Computed values

1. perovskite CdTiO$_3$ in Pnma, #62: EV93 median optical transition energy 5.007 eV
2. InSbSeTe$_2$ in R3m, #160, 2 GPa: r2SCAN+D3(BJ) volume change -5.314 %
3. Ag$_3$TlZrS$_4$ in P$\bar{4}$3m, #215, -0.5% (001) biaxial strain: LAK reciprocal of the direction-averaged inverse hole effective mass 0.855 m_0
4. Al$_4$GaN$_4$As in I$\bar{4}$m2, #119: r2SCAN+rVV10 near-Fermi-level density of states (DOS, window half-width ≈ 0.2 eV) 0.101 states/eV per atom
5. Sc$_3$GaSe$_3$S$_3$ in R3, #146: PBE0 calculated E$_g$ (direct) 2.981 eV
6. Mg2Pd in Fm-3m: DFT-LDA frequency of the lowest Γ-point optical mode (negative values denote imaginary frequencies) 194.9 1/cm
7. monoclinic FeNbO$_4$ in P2/c, #13, +1% (001) biaxial strain: r2SCAN meta-GGA distance from niobium to the furthest atom in its first coordination sphere 2.187 Å, out-of-plane strain ε$_⊥$ for the (001) orientation -0.865 %
8. B$_7$N$_2$P$_5$ in I$\bar{4}$m2, #119: SG4 formation enthalpy -0.31 eV per atom
9. LiMnAu4Zn2 in P4/mmm, on the lattice of MnFeAu4Zn2: DFT (PBEsol) near-Fermi-level density of states (DOS, window half-width ≈ 0.2 eV) 0.370 states/eV per atom, degree of spin polarisation around E$_F$ -18.02 %, highest spin magnetic moment among all atomic sites 3.774 μB
10. ordered Mg$_{0.25}$Cd$_{0.5}$Zn$_{0.25}$Se in P1, #1: HSE06 hybrid DFT crystallographic density D$_x$ 4.890 g/cm³, mean nearest-neighbour distance 2.537 Å, a-axis lattice constant 7.319 Å, unit cell dimension b 8.096 Å, c 8.477 Å, mean distance between the magnesium site and the 4 closest atoms 2.579 Å
11. Ga5P2As2Sb in R3m: DFT (PBEsol) average volume per atom 22.8 Å³/atom
12. Ta$_5$C$_3$P$_2$ in R$\bar{3}$m, #166, uniaxial [0001] strain of -3%: HSE06 hybrid DFT near-Fermi-level density of states (DOS, window half-width ≈ 0.2 eV) 0.227 states/eV per atom
13. TiPtSn in P6$_3$/mmc, #194, keeping the TiPtAl lattice: DFT (PBEsol) near-Fermi-level density of states (DOS, window half-width ≈ 0.2 eV) 0.686 states/eV per atom
14. Ca$_2$BiI in R$\bar{3}$m, #166, keeping the Sr$_2$BiI lattice: r2SCAN meta-GGA Debye temperature Θ$_D$ from the average sound velocity 113.5 K
15. SrHfSe$_3$ in Amm2, #38, keeping the BaHfSe$_3$ lattice: r2SCAN meta-GGA median optical transition energy 3.559 eV
16. B1 CaO: PET-OMat-S (machine-learned potential) average volume per atom 14.2 Å³/atom; vs measured: volume = 13.92 Å³/atom (300 K, diffraction)
17. ordered Ba$_{0.5}$Sr$_{0.5}$Ta$_{0.5}$Nb$_{0.5}$O$_3$ in F$\bar{4}$3m, #216: DFT-LDA calculated band gap 0.00 eV
18. hemusite (Cu$_6$SnMoS$_8$), 8 GPa: PET-OMat-S+D3(BJ) (machine-learned potential) average volume per atom 17.2 Å³/atom
19. ordered K$_{0.5}$Rb$_{2.5}$CuBr$_2$ in C2/m, #12: r2SCAN meta-GGA Debye temperature Θ$_D$ from the average sound velocity 136.5 K
20. Nb$_7$Ir in R$\bar{3}$m, #166: SevenNet-l3i5 (machine-learned potential) elastic stiffness coefficient c$_{44}$ 30.28 GPa, VRH Poisson's ratio 0.431, v$_L$ (polycrystal) 4.973 km/s, aggregate shear-wave velocity V$_S$ 1.736 km/s, Debye temperature Θ$_D$ from the average sound velocity 224.2 K
21. CrAs2 in Pa-3: HSE06 hybrid DFT magnetic moment per atom 1.07 μB per atom
22. Na2MgH4 in I4/mmm: DFT (PBEsol) elastic stiffness coefficient c$_{33}$ 59.37 GPa, elastic stiffness coefficient c$_{44}$ 25.20 GPa, VRH Poisson's ratio 0.201, v$_L$ (polycrystal) 6.611 km/s, aggregate shear-wave velocity V$_S$ 4.045 km/s, Debye temperature Θ$_D$ from the average sound velocity 576.4 K
23. SnC$_2$N$_2$Te$_2$ in P$\bar{1}$, #2: LAK (remark: doubtful) m$_e$* 1.13 m_0
24. ordered In$_{0.6}$Al$_{0.4}$P$_{0.6}$As$_{0.4}$ in R3m, #160, -3.6% (0001) biaxial strain: PET-OMat-S+D3(BJ) (machine-learned potential) average volume per atom 23.2 Å³/atom